NiFeTh2Sb2 (space group I-42d); r2SCAN+rVV10; net spin moment: 0.0 μ_B/atom
WFe4MgSr8O20 (space group P4/n); r2SCAN+U; volume per atom: 12 A^3/atom
MnWTaSi6 (space group I4mm); r²SCAN; formation enthalpy: -0.3 eV atom⁻¹
KSc3O5 (space group P-6m2); r²SCAN; crystallographic density Dx: 3.59 g/cm³; cohesive energy of the solid: 6.41 eV atom⁻¹
Ag2Te2Se (space group R-3m), (11-1) face; r2SCAN+rVV10; surface energy: 0.5 J/m^2
TiTl4S4 (space group P-43m); r2SCAN+rVV10; modulus of elasticity in shear: 6 GPa; Young's modulus (Y): 16 GPa
K2H(CN) (space group R3m), (11-20) surface; r2SCAN+rVV10; surface energy: 0.3 J/m^2
Cs2C14As3 (space group P-1); r2SCAN+rVV10 (remark: the magnetic order is undecided); net spin moment: 0.0 μ_B/atom
Th7CeO16 (space group Fmmm); r²SCAN (remark: without LO-TO splitting); top zone-centre optical mode: 593 1/cm
ZrCu2Se3 (space group C2/m), (20-1) face; r²SCAN (remark: on (20−1), nearest to Se and Zr); r2SCAN activation energy for H2 dissociation from the gas phase: 1.55 eV
La3As2Se (space group Immm); r²SCAN; crystallographic density Dx: 6.10 g/cm³; E_hull (compound itself excluded from the hull): -5 meV/atom; cohesive energy of the solid: 5.38 eV atom⁻¹; density of states at the Fermi level: 0.31 per eV per atom
alpha-InCl (space group P213), (201) surface; r2SCAN+rVV10; surface energy: 0.2 J/m^2
Y3SbO6 (space group C2/c); HSE; volume per atom: 15 A^3/atom
Ni2Co (space group Immm); r²SCAN; formation enthalpy: 0.0 eV atom⁻¹
SrLaInS4 (space group Pnma); r2SCAN+rVV10; bulk elastic modulus: 63 GPa
IrTi2 (space group I4/mmm); r²SCAN; formation enthalpy: -0.8 eV atom⁻¹
CsInF3 (space group Fm-3m); GGA-PBEsol; calculated min. direct gap: 3.15 eV
In6AuCs2 (space group I4/mmm); r2SCAN+rVV10; bulk elastic modulus: 21 GPa
PrAlO3 (space group Pbcm); r²SCAN; volume per atom: 12 A^3/atom; vs observed: PrAlO3 (R-3c): volume = 10.78 Å³/atom (diffraction)
SnAl2MgN4 (space group Pmn21), (010) face; r²SCAN; surface energy: 2.0 J/m^2
MgZn7O8 (space group P3m1); r²SCAN; crystallographic density Dx: 5.36 g/cm³; E_hull (compound itself excluded from the hull): 12 meV/atom; cohesive energy of the solid: 3.96 eV atom⁻¹
AlScY (space group I4/mmm), compare: mixture; BEEF-vdW against the same mixture relaxed again; reaction energy for formation from competing phases with the BEEF-vdW functional: 48 meV/atom
mullite-type Ga4Bi2O9; r2SCAN+rVV10; bulk elastic modulus: 108 GPa; vs observed: bulk modulus = 102 GPa (synchrotron powder XRD in diamond anvil cell)
γ-copper(I) iodide (space group F-43m); r2SCAN+rVV10, for its lowest face; surface energy γ: 0.25 J/m^2; ionisation energy (IE) for this crystal face: 5.21 eV